Benchmark for C5H9NO3S (P-1)

Volume: measured: 10.39 Å³/atom (293 K, diffraction) | calculated: r2SCAN+rVV10 9.35 Å³/atom